DFT results

We ran HSE06@PBE on Ga substituting for In in Cs2AgInCl6 double perovskite (space group Fm-3m) (1 in 4) and found that its computed max. energy gap near E<sub>F</sub> is 2.267 eV and its computed HOMO-LUMO gap is 2.267 eV.
Experimentally, HgO (Pnma) has a band gap of 2.15 eV (300 K). When montroydite (mercury oxide) is calculated with HSE, the computed max. energy gap near E<sub>F</sub> is 2.446 eV and the computed HOMO-LUMO gap is 2.446 eV.
When undoped NiGa2S4 (trigonal layered, P-3m1) is measured, the optical gap is 1.5 eV (single crystal, reflectance with Kramers-Kronig analysis). We ran r2SCAN+rVV10 on a neutral Ga interstitial in NiGa2S4 (space group C2/m) (28-atom cell) (remark: doubtful: the moment doesn't fit the electron count, so bands are partly filled on this k-mesh) and found that its computed max. energy gap near E<sub>F</sub> is 0.317 eV and its computed HOMO-LUMO gap is 0.000 eV.
We ran PW91 on Na<sub>3</sub>CuO<sub>2</sub> (space group C2/c) and found that its computed max. energy gap near E<sub>F</sub> is 1.299 eV and its computed HOMO-LUMO gap is 1.299 eV.
When the point defect P<sub>O</sub> (site 4 of 12) in ordered W<sub>0.25</sub>Mo<sub>0.75</sub>O<sub>3</sub> (space group Pm) (2.08% P substitution) is calculated with HSE06@PBE (remark: doubtful), the computed max. energy gap near E<sub>F</sub> is 1.233 eV.
When the point defect Y<sub>Nb</sub><sup>0</sup> (site 1 of 2) in LaYNb<sub>2</sub>O<sub>8</sub> (space group C2) (24 atoms per supercell) is calculated with GGA-PBEsol, the computed max. energy gap near E<sub>F</sub> is 3.519 eV and the computed HOMO-LUMO gap is 0.000 eV.
In experiments on WTe2 (1T'), the band gap is 0.06 eV (monolayer, film, epitaxial, approximate, spin-orbit gap, STS and ARPES). When a neutral Te vacancy in 2H-WTe2 (space group P63/mmc) (under -1.5% of biaxial strain in the (0001) plane, 24-atom cell) is calculated with HSE06@PBE, the computed max. energy gap near E<sub>F</sub> is 0.642 eV and the computed HOMO-LUMO gap is 0.642 eV.
Experiment gives Ag8SnSe6 (Pmn21) a band gap of 0.82 eV. We ran PBE0 on Ag<sub>8</sub>SnSe<sub>6</sub> (space group Pmn2<sub>1</sub>) and found that its computed max. energy gap near E<sub>F</sub> is 1.328 eV and its computed HOMO-LUMO gap is 1.328 eV.
Measurements on Mg0.5Zn0.5O (alloy) find a band gap of 4.5 eV (film, metastable solid solution). When a neutral H interstitial in MgZnO2 (space group P3m1) (36-atom cell) is calculated with r²SCAN, the computed max. energy gap near E<sub>F</sub> is 2.017 eV and the computed HOMO-LUMO gap is 0.000 eV.
We ran HSE06@PBE on Mg<sub>2</sub>SnSiN<sub>4</sub> (space group I-4) and found that its computed max. energy gap near E<sub>F</sub> is 3.226 eV and its computed HOMO-LUMO gap is 3.226 eV.
We ran r²SCAN on the point defect V<sub>O</sub><sup>0</sup> (site 5 of 6) in Mg<sub>5</sub>ZnO<sub>6</sub> (space group Cm) (36 atoms per supercell) and found that its computed max. energy gap near E<sub>F</sub> is 2.468 eV and its computed HOMO-LUMO gap is 2.468 eV.
When ordered Ge<sub>0.5</sub>Si<sub>0.5</sub>O<sub>2</sub> (space group C222<sub>1</sub>) is calculated with PBE0@PBE, the computed max. energy gap near E<sub>F</sub> is 7.216 eV and the computed HOMO-LUMO gap is 7.216 eV.
We ran GLLB-SC on a neutral Se-on-Te antisite (6-fold site) in PbGe2SeTe2 (space group P3m1) (24-atom cell) and found that its computed max. energy gap near E<sub>F</sub> is 1.117 eV and its computed HOMO-LUMO gap is 1.117 eV.
We ran r²SCAN on AlBN2 (space group P3m1) and found that its computed max. energy gap near E<sub>F</sub> is 4.836 eV and its computed HOMO-LUMO gap is 4.836 eV.
As measured, undoped GeO2 (rutile, P42/mnm) has a band gap of 4.68 eV (10 K, optical absorption). We ran SCAN on the point defect V<sub>O</sub><sup>0</sup> in rutile germanium oxide (biaxial ε<sub>∥</sub> = -2% on (001), 24 atoms/cell) and found that its computed max. energy gap near E<sub>F</sub> is 1.414 eV and its computed HOMO-LUMO gap is 1.414 eV.
When Al substituting for Ge in ilmenite-type ZnGeO3 (space group R-3) (1 in 8) is calculated with GGA-PBE, the computed max. energy gap near E<sub>F</sub> is 2.235 eV and the computed HOMO-LUMO gap is 0.000 eV.
When ordered In<sub>0.5</sub>Al<sub>0.5</sub>Sb (space group R3m) is calculated with GGA-PBE, the computed max. energy gap near E<sub>F</sub> is 0.485 eV and the computed HOMO-LUMO gap is 0.485 eV.
We ran r²SCAN on the point defect Mg<sub>Na</sub> in nitratine (nitrate of soda) (site fraction 1/8) and found that its computed max. energy gap near E<sub>F</sub> is 3.483 eV and its computed HOMO-LUMO gap is 0.000 eV.
When a neutral Ga-on-In antisite (site 1 of 3) in Al4In7GaN12 (space group P3m1) (24-atom cell) is calculated with HSE06@PBE, the computed max. energy gap near E<sub>F</sub> is 1.544 eV and the computed HOMO-LUMO gap is 1.544 eV.
As measured, Si0.5Ge0.5 (alloy, amorphous) has an optical gap of 1.43 eV (film, hydrogenated a-Si,Ge:H, about 50 at.% Ge, magnetron sputtered, Tauc plot). We ran GGA-PBEsol on ordered Si<sub>0.5</sub>Ge<sub>0.5</sub> (space group R-3m) and found that its computed max. energy gap near E<sub>F</sub> is 0.240 eV and its computed HOMO-LUMO gap is 0.240 eV.
When SnPtS<sub>2</sub>Se<sub>2</sub> (space group P3m1) is calculated with HSE06@PBE, the computed max. energy gap near E<sub>F</sub> is 0.892 eV and the computed HOMO-LUMO gap is 0.892 eV.
We ran HSEsol on In<sub>3</sub>AlP<sub>3</sub>As (space group P3m1) and found that its computed max. energy gap near E<sub>F</sub> is 1.315 eV and its computed HOMO-LUMO gap is 1.315 eV.
We ran HSE06@PBE on Ga3AlP4 (space group P1) and found that its computed max. energy gap near E<sub>F</sub> is 2.269 eV and its computed HOMO-LUMO gap is 2.269 eV.
Experimentally, undoped CdS (P63mc) has a band gap of 2.42 eV. We ran PBEsol+D3(BJ) on the point defect Br<sub>S</sub> in hexagonal cadmium(II) sulfide (25% Br substitution) and found that its computed max. energy gap near E<sub>F</sub> is 0.394 eV and its computed HOMO-LUMO gap is 0.000 eV.